Computed values

- orthorhombic CuCo₂Ge₂ (#51), (100) biaxial strain, ε = -1.6%: GGA-PBE magnetic moment 0.10 μ_B/atom
- Co3O4 (Fd-3m), -2.25% biaxial strain in the (111) plane: GGA-PBEsol (remark: not the ground state) magnetic moment 0.43 μ_B/atom
- orthorhombic CrVO₄ (#63), -1% uniaxial strain parallel to [001]: PW91 magnetic moment 0.50 μ_B/atom
- VMoO₅, freestanding sheet, uniaxial strain of -2% in the sheet plane, transverse to the shortest primitive vector: HSE03 (remark: doubtful) magnetic moment 0.14 μ_B/atom
- monoclinic CdV₃PbO₉ (#9): PBE+U magnetic moment 0.07 μ_B/atom
- LiMnPO4 (P-42c): PBE+U magnetic moment 0.71 μ_B/atom
- monoclinic Sc₂BiFeO₆ (#8), (001) biaxial strain, ε = -2%: PBE+U magnetic moment 0.50 μ_B/atom
- Ba2CoSi2O7 (P-421m), spins ferromagnetic: GGA-PBEsol magnetic moment 0.25 μ_B/atom
- orthorhombic Fe₂NiCu₂ (#71): GGA-PBEsol magnetic moment 1.09 μ_B/atom
- cubic FeCo (#221), in the unit cell of FePd: GGA-PBEsol magnetic moment 2.41 μ_B/atom [expt.: unstrained FeCo (CuZn type, Pm-3m): saturation moment per atom = 2.35 μB (0 K, ordered state)]
- Cu3Au-type MnPt₃: GGA-PBEsol magnetic moment 1.05 μ_B/atom [expt.: net moment = 1.01 μB/atom (give or take 0.08, on a bulk sample)]
- Ta2NbMoCo8 (P3m1), +0.8% uniaxial strain along [0001]: GGA-PBEsol magnetic moment 0.42 μ_B/atom
- orthorhombic Ir₄CoCu₄Al₇ (#35), (100) biaxial strain, ε = -1.5%: DFT-LDA magnetic moment 0.12 μ_B/atom
- MnNi6Pt (P4/mmm): PW91 (remark: doubtful) magnetic moment 0.80 μ_B/atom
- cubic Fe₅W₃ (#229): AM05 magnetic moment 1.10 μ_B/atom
- CaNi4O6 (Cmcm): r2SCAN meta-GGA magnetic moment 0.55 μ_B/atom
- rhombohedral Ga₃V₂As₃ (#155): GGA-PBEsol magnetic moment 0.17 μ_B/atom
- cubic NbCo (#221), +1% uniaxial strain parallel to [111]: AM05 magnetic moment 0.00 μ_B/atom
- tetragonal NbTiO₄ (#123), +1.6% [001] uniaxial strain, lateral dimensions fixed: GGA-PBEsol magnetic moment 0.16 μ_B/atom
- Fe3ZnC (Pm-3m), +1.6% biaxial strain in the (001) plane, other dimensions held: r2SCAN meta-GGA magnetic moment 1.41 μ_B/atom
- cubic Mn₄SnN₄ (#215): GGA-PBE (remark: doubtful) magnetic moment 0.86 μ_B/atom
- tetragonal HfCoVSi₂ (#119), in the unit cell of HfCoNiSi₂: DFT-LDA magnetic moment 0.25 μ_B/atom
- face-centered cubic Co: GGA-PBE magnetic moment 1.61 μ_B/atom [expt.: saturation moment per atom = 1.7 μB (fcc, approximate value)]
- hexagonal ZrMn₆Al₃As₃ (#187): WC magnetic moment 0.88 μ_B/atom
- ZnMnSe2 (R3m): PW91 magnetic moment 1.25 μ_B/atom
- RbCuMnS2 (I-4m2), -4.5% biaxial strain in the (001) plane, other dimensions held: mBJ magnetic moment 1.00 μ_B/atom
- cubic Ni₄TiGeO₈ (#216): DFT-LDA (remark: not the ground state) magnetic moment 0.57 μ_B/atom
- cubic Os₃Si (#225), in the unit cell of Mo₃Si: GGA-PBE (remark: doubtful) magnetic moment 0.04 μ_B/atom
- LaNdH6 (R-3m): GGA-PBEsol magnetic moment 0.39 μ_B/atom
- Cr2O3 (R-3c), +2.25% uniaxial strain along [11-20]: GGA-PBEsol magnetic moment 0.00 μ_B/atom
- CsCl-type GdCd (Pm-3m): GGA-PBE magnetic moment 3.79 μ_B/atom
- tetragonal MnRu₂O₄ (#141): r2SCAN meta-GGA magnetic moment 0.43 μ_B/atom